First-principles data

HSE06+D3(BJ) predicts that a wurtzite indium monoarsenide(10-10) slab (11.2 Å thin film) has a theoretical electronic band gap of 1.20 eV. In experiments on InAs (wurtzite, P63mc), the band gap is 0.48 eV (nanostructure, 10 K, polarized photocurrent spectroscopy).
r2SCAN predicts that MoWTa2Si8 (space group Cmm2, No. 35) has a density of states within about 0.4 eV of the Fermi energy of 0.230 states/eV per atom.
PBE+D3(BJ) predicts that a sheet of BiSbTe2Se (space group R3m) (3 layers) has a theoretical minimum vertical band gap of 0.202 eV.
PBEsol gives a B2NP(11-20) slab (space group R3m, No. 160) (7.2 Å thin film) an average nearest-neighbour interatomic distance of 1.630 Å, a slab thickness between the outermost nuclei of 6.606 Å and a minimum atomic pair distance r_min of 1.475 Å.
SevenNet-l3i5 (machine-learned potential) gives LaYSc2O6 (space group Cm) a lowest zone-centre optic mode frequency (negative when imaginary) of 82.60 cm⁻¹.
HSE06@PBE predicts that AlGa2N3 (space group P3m1, No. 156) has a theoretical max. energy gap near EF of 3.770 eV and a theoretical energy gap between occupied and unoccupied states of 3.770 eV. Experimentally, AlGa2N3 (alloy, P63mc) has a band gap of 4.09 eV (film, photoluminescence peak).
PW91 predicts that a neutral Se vacancy in rock-salt PbSe (space group Fm-3m) (32-atom cell, Se-rich) (remark: doubtful) has a ΔEf of 2.25 eV.
rSCAN predicts that NiKRbF6 (space group F-43m, No. 216) has an effective mass of electrons of 3.10 m0.
LDA gives the point defect Zr_Y in Ru3YB2 (space group Cmmm, No. 65) (doped at 1 in 6, biaxially strained by -1.6% in the (10-10) plane) a density of states within about 0.4 eV of the Fermi energy of 0.631 states/eV per atom.
r2SCAN predicts that ZnCdMgO3 (space group Cm, No. 8) has an effective mass of electrons of 0.24 m0.
HSE06 gives a (11-20) thin film of AlInN2 (≈8-Å-thick layer with the outermost In substituted by Ga, indices in the ordered crystal's lattice basis) a valence band maximum below the vacuum level of 6.34 eV.
PBEsol predicts that BiGaCu2 (space group P-6m2, No. 187) has a cell length a of 4.061 Å and a cell length c of 5.046 Å.